DFT results

AM05 predicts that orthorhombic Nb2VCN2 (Amm2, #38) has a volume of 10.1 Å³/atom. DFT-PBEsol predicts that tetragonal Ba3Lu2O7 (I4/mmm, #139) (+1% biaxial strain parallel to (110)) has a volume of 16.5 Å³/atom. TM predicts that orthorhombic TaRuPtPd (Pmmm, #47) has a volume of 14.9 Å³/atom. mBEEF gives tetragonal Sc2ZrZn (P4/mmm, #123) a volume of 21.4 Å³/atom. MACE-MPA-0 (machine-learned potential) gives rhombohedral lanthanum orthoferrite (R-3c, #167) (at a pressure of 2.5 GPa) a volume of 12.4 Å³/atom. Experimentally, LaFeO3 (Pnma) at ambient pressure has a volume of 12.11 Å³/atom (diffraction). DFT-PBEsol predicts that monoclinic BaAs2 (C2/c, #15) has a volume of 27.5 Å³/atom. In experiments on BaAs2 (Pc), the volume is 28.99 Å³/atom (diffraction). DFT-PBEsol gives hexagonal Ca4Ta2O9 (P6_3/m, #176) a volume of 13.7 Å³/atom. WC predicts that Ga3AlP3N (Pmm2) has a volume of 17.7 Å³/atom. HSE12s predicts that tetragonal Ti4Cr (I4/m, #87) has a volume of 16.1 Å³/atom. CHGNet 0.3.0 (machine-learned potential) gives trigonal Hg2ZnSe3 (P3m1, #156) (at a pressure of 2 GPa) (remark: doubtful: it relaxed to a cell whose proportions differ from the given one's by over 8%) a volume of 26.9 Å³/atom. DFT-PBEsol predicts that monoclinic BaAu2Bi2 (P2_1/m, #11) has a volume of 28.0 Å³/atom. hybrid DFT (HSE06) predicts that monoclinic YNbSe4 (C2/c, #15) (+2% biaxial strain parallel to (010)) has a volume of 25.2 Å³/atom. revTPSS gives monoclinic Cd4S3Te (Pm, #6) a volume of 27.9 Å³/atom. hybrid DFT (HSE06) predicts that orthorhombic Ga3PAsSb (C222, #21) has a volume of 23.9 Å³/atom. DFT (r2SCAN) gives rhombohedral Mg2SSe (R-3m, #166) (-0.5% biaxial strain parallel to (0001)) a volume of 18.8 Å³/atom. r2SCAN+D4+SOC predicts that monoclinic Te2SbAsI2 (Pm, #6) has a volume of 35.6 Å³/atom.